Computed values

tetragonal SnCd₃Se₄ [I4̄2m] / r²SCAN / volume 31 Å3/atom
tetragonal Na₃LiBe₄Sb₄ [I4mm] / PBEsol / volume 21 Å3/atom
tetragonal K₃RbLi₄Te₄ [I4mm] / PET-OMat-S (machine-learned potential) / volume 31 Å3/atom
cubic Ag₃SbO₄ [P4̄3n] / r²SCAN / volume 15 Å3/atom
orthorhombic Ba₂HgAsP [Cmc2₁] / PBEsol / volume 30 Å3/atom
trigonal CuGaTe₂ [P3m1] / PET-OMat-S (machine-learned potential) / volume 28 Å3/atom
tetragonal ZrTa₂WC₄ [I4̄m2] / PBEsol / volume 11 Å3/atom
Zn3CoTe4O12 [P-1] / MACE-MPA-0 (machine-learned potential) / volume 13 Å3/atom
orthorhombic V₄Cr₃Ru [Pmmm] / OFR2 / volume 12 Å3/atom
cubic TaH₂ [Fm3̄m] / MACE-MPA-0 (machine-learned potential) / volume 8 Å3/atom
monoclinic LaY₅PSb₅ [Cm] / PET-OMat-S (machine-learned potential) / volume 29 Å3/atom
tetragonal Li₂ZnSiS₄ [I4̄] / HSE06 / volume 19 Å3/atom
In2AsSb [Pmc21] / N12 / volume 31 Å3/atom
inverse trirutile Cr₂WO₆ [P4₂/mnm] / HSE06 (remark: not the ground state) / volume 10 Å3/atom [experiment: volume = 10.28 Å³/atom (diffraction)]
rhombohedral K₂OsRuO₆ [R3̄m] / PBEsol (remark: doubtful) / volume 12 Å3/atom
orthorhombic Co₃Pd₂Ni₃ [Pmmm] / PET-OMat-S (machine-learned potential) / volume 12 Å3/atom
rhombohedral Ti₂Ni₃Cu₃ [R32] / MACE-MPA-0 (machine-learned potential) / volume 13 Å3/atom
trigonal TiSi₃O₈ [P3m1] / PBEsol / volume 19 Å3/atom
rhombohedral CsLaSTe [R3m] / PBEsol / volume 36 Å3/atom
monoclinic HgAl₂Se₂ [C2/m] / PBEsol / volume 27 Å3/atom
tetragonal FrLiMgTe₂ [I4̄m2] / r2SCAN+D3(BJ)-ATM / volume 34 Å3/atom
L12 ZrAl₃ [Pm3̄m] / r²SCAN / volume 17 Å3/atom [experiment: ZrAl3 (I4/mmm): volume = 17.26 Å³/atom (diffraction)]
monoclinic AlNbO₄ / r²SCAN / volume 12 Å3/atom
monoclinic Ir₃Rh₃Al₈ [Pm] / PBEsol / volume 15 Å3/atom